Computed values

| Formula | Space group | System | Theory | Remark | Result | experiment |
|---|---|---|---|---|---|---|
| Nb2CP | P63/mmc, no. 194 | - | MACE-MPA-0 (machine-learned potential) | - | atomic volume 13.7 Å^3/atom | - |
| α-GeTe | R3m | +2.4% biaxial strain in the (0001) plane, other dimensions held | r2SCAN | - | energy relative to the unstrained structure 10.15 meV atom⁻¹; mean biaxial stress (tension positive) 2.409 GPa | - |
| ZrWN | P3m1 | - | PBEsol | without LO-TO splitting | highest Γ-point phonon frequency 561 1/cm | - |
| AuCuGe2 | P-3m1, no. 164 | - | PBEsol | - | orientation-averaged ρλ product 8.992 10⁻¹⁶ Ω m²; in-plane ρλ product 8.008 10⁻¹⁶ Ω m²; ρλ along the c-axis 11.92 10⁻¹⁶ Ω m²; Poisson's ratio (Hill) 0.374; aggregate compressional wave velocity V_P 3.858 km/s; transverse wave speed c_T in a polycrystalline solid 1.729 km/s | - |
| antifluorite Na2Te | - | ε_[110] = +0.8%, uniaxial | SCAN | - | energy relative to the unstrained structure 0.295 meV atom⁻¹; σ (uniaxial, tension positive) 0.325 GPa | - |
| Mo | Im-3m, no. 229 | - | RPBE | - | mean density of states in a window of roughly ±0.2 eV centred on E_F 0.630 states/eV per atom; mean Fermi speed 7.746 10⁵ m/s; Drude ħω_p (rms average over x, y and z) 8.405 eV; orientation-averaged ρλ product 6.202 10⁻¹⁶ Ω m² | plasma energy = 7.46 eV (Drude fit by eye to infrared optical constants); Mo (Im-3m): product of resistivity and mean free path = 6.2 10⁻¹⁶ Ω m² (film, 295 K, by Fuchs' model, Fuchs-Sondheimer fit of resistivity against thickness) |
| ZnGeN2 | R-3m, no. 166 | -1.2% (0001) biaxial strain | PET-MAD-S 1.6+D3(BJ) (machine-learned potential) | without LO-TO splitting | highest Γ-point phonon frequency 699 1/cm | unstrained ZnGeN2 (Pna21): highest zone-centre phonon = 785.9 cm⁻¹ (single crystal, polarized micro-Raman) |
| zircon-type LuPO4 | I41/amd, no. 141 | - | PBEsol | - | B_0 157 GPa | bulk modulus = 169.3 GPa (Hill average of elastic constants measured by Brillouin scattering) |
| AlBN2 | P3m1, no. 156 | ε_[1-100] = -1.5%, uniaxial | PBE | - | hole effective mass m_h* harmonically averaged over directions 0.838 m0; energy relative to the unstrained structure 2.179 meV atom⁻¹; σ (uniaxial, tension positive) -5.427 GPa | - |
| zincblende ZnSe | - | -1% (001) biaxial strain | PBEsol on HSE06 bands + SOC | - | isotropically averaged electron mobility μ_e at 300 K 811.0 cm²/Vs; average electron mobility in the strained plane at 300 K 812.3 cm²/Vs; electron mobility perpendicular to the strained plane at 300 K 808.4 cm²/Vs; 300 K hole mobility μ_p, avg. over crystal directions 87.93 cm²/Vs; average hole drift mobility in the plane of strain at 300 K 94.98 cm²/Vs; hole mobility μ_⊥ at 300 K (perpendicular to the strain plane) 73.82 cm²/Vs | ZnSe (F-43m): hole mobility = 28 cm²/(V s) (300 K, undoped); unstrained ZnSe (zincblende, F-43m): electron mobility = 530 cm²/(V s) (298 K) |
| 3C-SiC | - | - | PBE | - | computed band gap 1.36 eV | band gap = 2.3 eV |
| ScAs | Fm-3m | on the lattice of ScS | PBEsol | - | computed band gap 0.00 eV | - |
| TlSe-type TlInTe2 | - | - | WC | - | computed band gap 0.50 eV | band gap = 0.86 eV (indirect) |
| MgZn3O4 | Pm-3m | - | PBEsol | - | crystal density 6.108 g/cm^3; mean nearest-neighbor separation 2.130 angstrom; a 4.260 angstrom; average distance from Mg to its 6 nearest neighbors 2.130 angstrom; average distance from Zn to its 6 nearest neighbors 2.130 angstrom | - |
| Na4Mg3ZnAs4 | I-42m | - | PBEsol | - | crystal density 3.336 g/cm^3; mean nearest-neighbor separation 2.753 angstrom; a 6.090 angstrom; lattice parameter c 14.22 angstrom; average distance from Mg to its 4 nearest neighbors 2.665 angstrom; average distance from Zn to its 4 nearest neighbors 2.622 angstrom | - |
| MoSi2-type Hf2Cu | - | - | PBE | - | mean density of states in a window of roughly ±0.2 eV centred on E_F 0.496 states/eV per atom; mean Fermi speed 4.162 10⁵ m/s | - |
| NiPtAl | I4mm, no. 107 | - | PBEsol | - | atomic volume 12.8 Å^3/atom | - |
| B2 TiRu | - | - | AM05 | - | elastic constant C44 95.81 GPa; Drude ħω_p (rms average over x, y and z) 5.005 eV; orientation-averaged ρλ product 14.38 10⁻¹⁶ Ω m²; Poisson's ratio (Hill) 0.282; aggregate compressional wave velocity V_P 6.682 km/s; transverse wave speed c_T in a polycrystalline solid 3.680 km/s | - |
| Na2F | P-3m1 | - | PW91 | - | atomic volume 20.1 Å^3/atom | - |
| zinc-blende CdS | F-43m | - | Stillinger-Weber (force field) | - | arithmetic mean of the Voigt and Reuss shear moduli 41.66 GPa; modulus of elasticity (Hill average) 101.8 GPa; E − E_WZ 0.00 meV atom⁻¹; Poisson's ratio (Hill) 0.222; aggregate compressional wave velocity V_P 4.913 km/s; transverse wave speed c_T in a polycrystalline solid 2.937 km/s | CdS (P63mc): shear modulus = 15 GPa, Poisson's ratio = 0.364 (isotropic average of measured elastic constants), longitudinal speed of sound = 4.5 km/s (single crystal, 300 K, piezoelectrically active mode), transverse speed of sound = 1.76 km/s; CdS (hexagonal, P63mc): Young's modulus = 42 GPa (polycrystal, 293 K) |
| C15 LaPt2 | - | - | PBEsol | - | mean density of states in a window of roughly ±0.2 eV centred on E_F 0.376 states/eV per atom; Drude ħω_p (rms average over x, y and z) 3.006 eV; orientation-averaged ρλ product 24.90 10⁻¹⁶ Ω m² | - |
| Cu2O | Pn-3m | - | GW (G₀W₀@PBE) | - | computed band gap 1.25 eV | band gap = 2.17 eV (cuprite, single crystal, 1.2 K, optical absorption) |
| Heusler ScPd2Sn | - | - | PBEsol | - | B_0 142 GPa | - |
| YB2 | I4/mmm, no. 139 | - | PBEsol | - | atomic volume 15.0 Å^3/atom | YB2 (P6/mmm): volume = 12.12 Å³/atom (diffraction) |